[PET-OMat-S (machine-learned potential)] ordered Sn₀.₁Si₀.₄Ge₀.₅ (I4̄): shear modulus (VRH average) = 46.44 GPa, polycrystalline Young's modulus (Hill) = 112.6 GPa, C11 = 118.5 GPa, C12 = 34.29 GPa, C13 = 42.62 GPa, C33 = 111.4 GPa
[SevenNet-l3i5 (machine-learned potential)] ordered Ge₀.₂Si₀.₈C (R3m): shear modulus (VRH average) = 123.7 GPa, polycrystalline Young's modulus (Hill) = 308.5 GPa, C11 = 387.0 GPa, C12 = 146.0 GPa, C13 = 81.12 GPa, C33 = 441.3 GPa
[EAM (force field)] FePd3Cu3Al (P-4m2): shear modulus (VRH average) = 37.05 GPa, polycrystalline Young's modulus (Hill) = 102.0 GPa, C11 = 163.4 GPa, C12 = 123.9 GPa, C13 = 127.1 GPa, C33 = 159.3 GPa
[GFN1-xTB (tight binding)] ordered AlP₀.₅As₀.₅ (P3m1): shear modulus (VRH average) = 32.96 GPa, polycrystalline Young's modulus (Hill) = 85.18 GPa, C11 = 116.7 GPa, C12 = 51.65 GPa, C13 = 35.40 GPa, C33 = 137.2 GPa
[MACE-MPA-0 (machine-learned potential)] Mg₄As₂Se (P4/mmm): shear modulus (VRH average) = 24.12 GPa, polycrystalline Young's modulus (Hill) = 62.37 GPa, C11 = 92.29 GPa, C12 = 25.70 GPa, C13 = 25.18 GPa, C33 = 117.3 GPa
[MACE-MPA-0 (machine-learned potential)] PdNi3Si8 (P4/mmm): shear modulus (VRH average) = 32.10 GPa, polycrystalline Young's modulus (Hill) = 89.96 GPa, C11 = 199.0 GPa, C12 = 117.0 GPa, C13 = 131.0 GPa, C33 = 213.5 GPa
[MACE-MPA-0 (machine-learned potential)] Fe₂Co₄SbSi (R3̄m): shear modulus (VRH average) = 64.19 GPa, polycrystalline Young's modulus (Hill) = 174.1 GPa, C11 = 338.2 GPa, C12 = 152.5 GPa, C13 = 125.0 GPa, C33 = 335.2 GPa
[MEAM (force field)] fcc Ti: shear modulus (VRH average) = 46.59 GPa, polycrystalline Young's modulus (Hill) = 122.3 GPa, C11 = 148.6 GPa, C12 = 88.74 GPa, C44 = 62.68 GPa, Poisson's ratio νH in the Hill approximation = 0.312; vs lab value: Ti (P63/mmc): shear modulus 44.8 GPa (polycrystal, 298 K); Ti (hcp, P63/mmc): Poisson's ratio 0.321; Ti (α, hcp, P63/mmc): Young's modulus 116 GPa (annealed)
[PBE] InBPSb (P3m1): shear modulus (VRH average) = 45.14 GPa, polycrystalline Young's modulus (Hill) = 111.3 GPa, C11 = 134.0 GPa, C12 = 37.34 GPa, C13 = 24.71 GPa
[PET-OMAD-S (machine-learned potential)] W₂TeO₉ (Cmmm): shear modulus (VRH average) = 103.6 GPa, polycrystalline Young's modulus (Hill) = 255.0 GPa
[SevenNet-l3i5 (machine-learned potential)] MgCo₆Ga₆ (P6/mmm): shear modulus (VRH average) = 52.39 GPa, polycrystalline Young's modulus (Hill) = 140.3 GPa, C11 = 214.6 GPa, C12 = 119.3 GPa, C13 = 88.50 GPa, C33 = 290.1 GPa
[MACE-MPA-0 (machine-learned potential)] Mo₄InS₈ (F4̄3m): shear modulus (VRH average) = 43.99 GPa, polycrystalline Young's modulus (Hill) = 114.4 GPa, C11 = 145.1 GPa, C12 = 70.30 GPa, C44 = 49.05 GPa, Poisson's ratio νH in the Hill approximation = 0.300
[SevenNet-0 (machine-learned potential)] YPbPS (P4/mmm): shear modulus (VRH average) = 30.04 GPa, polycrystalline Young's modulus (Hill) = 79.00 GPa, C11 = 123.2 GPa, C12 = 72.75 GPa, C13 = 25.33 GPa, C33 = 148.0 GPa
[MACE-MPA-0 (machine-learned potential)] Fe (Fm-3m): shear modulus (VRH average) = 75.60 GPa, polycrystalline Young's modulus (Hill) = 162.3 GPa, ΔE vs. BCC = 117.7 meV per atom; vs lab value: Fe (Im-3m): shear modulus 82 GPa (polycrystal, electrolytic); Fe (bcc, Im-3m): Young's modulus 211 GPa
[MACE-MPA-0 (machine-learned potential)] Fe₃PtPd₄Ni₄ (Pmm2): shear modulus (VRH average) = 83.53 GPa, polycrystalline Young's modulus (Hill) = 218.2 GPa, Poisson's ratio νH in the Hill approximation = 0.306, polycrystalline longitudinal sound velocity = 5.300 km/s, isotropic aggregate VS = 2.801 km/s, elastic Debye temperature θD = 393.5 K
[MACE-MPA-0 (machine-learned potential)] In₄PAs₂Sb (Pm): shear modulus (VRH average) = 19.47 GPa, polycrystalline Young's modulus (Hill) = 51.70 GPa
[PET-OMat-S (machine-learned potential)] PbFe₂SnO₆ (R3): shear modulus (VRH average) = 52.21 GPa, polycrystalline Young's modulus (Hill) = 138.0 GPa, C11 = 239.1 GPa, C12 = 114.1 GPa, C13 = 74.28 GPa, C33 = 179.3 GPa
[GFN1-xTB (tight binding)] CSi7 (P-4m2): shear modulus (VRH average) = 52.79 GPa, polycrystalline Young's modulus (Hill) = 135.9 GPa, C11 = 187.9 GPa, C12 = 57.25 GPa, C13 = 78.48 GPa, C33 = 153.6 GPa
[PET-OMat-S (machine-learned potential)] Ba4Y2ScGaSe10 (Cm): shear modulus (VRH average) = 16.42 GPa, polycrystalline Young's modulus (Hill) = 41.74 GPa, Poisson's ratio νH in the Hill approximation = 0.271, polycrystalline longitudinal sound velocity = 3.258 km/s, isotropic aggregate VS = 1.826 km/s, elastic Debye temperature θD = 193.5 K
[MACE-MPA-0+D3(BJ) (machine-learned potential)] Hf₂SnSiO₈ (I4̄m2): shear modulus (VRH average) = 57.79 GPa, polycrystalline Young's modulus (Hill) = 158.5 GPa, C11 = 323.8 GPa, C12 = 116.9 GPa, C13 = 141.4 GPa, C33 = 429.9 GPa
[PBEsol] NbN (I4₁md): shear modulus (VRH average) = 248.9 GPa, polycrystalline Young's modulus (Hill) = 599.7 GPa, C11 = 731.3 GPa, C12 = 158.6 GPa, C13 = 154.7 GPa; vs lab value: NbN (hexagonal epsilon-NbN, P63/mmc): shear modulus 200.5 GPa (ceramic, 300 K, ultrasonic interferometry); NbN (hexagonal): Young's modulus 480 GPa
[SevenNet-0 (machine-learned potential)] elpasolite Cs₂LiLaI₆: shear modulus (VRH average) = 5.18 GPa, polycrystalline Young's modulus (Hill) = 13.70 GPa, C11 = 19.93 GPa, C12 = 9.38 GPa, C44 = 5.12 GPa, Poisson's ratio νH in the Hill approximation = 0.323
[PET-OMat-S (machine-learned potential)] TiCrSb (P-62m): shear modulus (VRH average) = 30.42 GPa, polycrystalline Young's modulus (Hill) = 82.72 GPa, C11 = 162.7 GPa, C12 = 116.5 GPa, C13 = 81.67 GPa, C33 = 88.79 GPa
[LDA] Cs₂Ga₂SO₃ (R3̄m): shear modulus (VRH average) = 24.54 GPa, polycrystalline Young's modulus (Hill) = 65.99 GPa, C11 = 136.8 GPa, C12 = 61.96 GPa, C13 = 38.80 GPa
[Stillinger-Weber (force field)] Cd₆ZnS₇ (I4̄m2): shear modulus (VRH average) = 38.15 GPa, polycrystalline Young's modulus (Hill) = 95.55 GPa, C11 = 124.3 GPa, C12 = 29.44 GPa, C13 = 41.15 GPa, C33 = 106.6 GPa
[PET-OMat-S (machine-learned potential)] Ir2TlSn2 (P-3m1): shear modulus (VRH average) = 30.58 GPa, polycrystalline Young's modulus (Hill) = 84.21 GPa, C11 = 160.3 GPa, C12 = 91.53 GPa, C13 = 104.0 GPa, C33 = 118.3 GPa
[PET-MAD-S 1.6 (machine-learned potential)] hexagonal-diamond Ge (P6₃/mmc): shear modulus (VRH average) = 37.99 GPa, polycrystalline Young's modulus (Hill) = 94.01 GPa, C11 = 114.6 GPa, C12 = 38.59 GPa, C13 = 22.76 GPa, C33 = 139.2 GPa; vs lab value: Ge (Fd-3m): shear modulus 56.4 GPa (treated as isotropic solid), Young's modulus 133 GPa (single crystal, 298 K, whisker, along its axis)
[PBEsol] Mg₂PCl (R3m): shear modulus (VRH average) = 11.23 GPa, polycrystalline Young's modulus (Hill) = 30.25 GPa, C11 = 73.88 GPa, C12 = 44.21 GPa, C13 = 18.62 GPa
[PET-OMat-S (machine-learned potential)] wurtzite ZnS (P63mc): shear modulus (VRH average) = 34.83 GPa, polycrystalline Young's modulus (Hill) = 90.17 GPa, C11 = 122.9 GPa, C12 = 54.39 GPa, C13 = 41.34 GPa, C33 = 138.3 GPa; vs lab value: shear modulus 33.3 GPa (single crystal), Young's modulus 87.3 GPa (single crystal), C11 122 GPa (single crystal, ultrasonic), C12 60 GPa (wurtzite (2H), single crystal, 298 K), C13 50.9 GPa, C33 138 GPa (single crystal, ultrasonic)
[PET-OMat-S (machine-learned potential)] ordered In₀.₅Al₀.₅Sb (R3m): shear modulus (VRH average) = 21.63 GPa, polycrystalline Young's modulus (Hill) = 55.66 GPa, C11 = 76.97 GPa, C12 = 29.77 GPa, C13 = 24.08 GPa, C33 = 81.58 GPa
[MACE-MPA-0 (machine-learned potential)] TaMo₃N₄ (P3̄m1): shear modulus (VRH average) = 188.1 GPa, polycrystalline Young's modulus (Hill) = 491.0 GPa, C11 = 658.8 GPa, C12 = 293.7 GPa, C13 = 269.1 GPa, C33 = 815.2 GPa
[PBE] Ba₂SnZrO₆ (P4/mmm): shear modulus (VRH average) = 90.94 GPa, polycrystalline Young's modulus (Hill) = 223.0 GPa, C11 = 258.0 GPa, C12 = 73.40 GPa, C13 = 74.04 GPa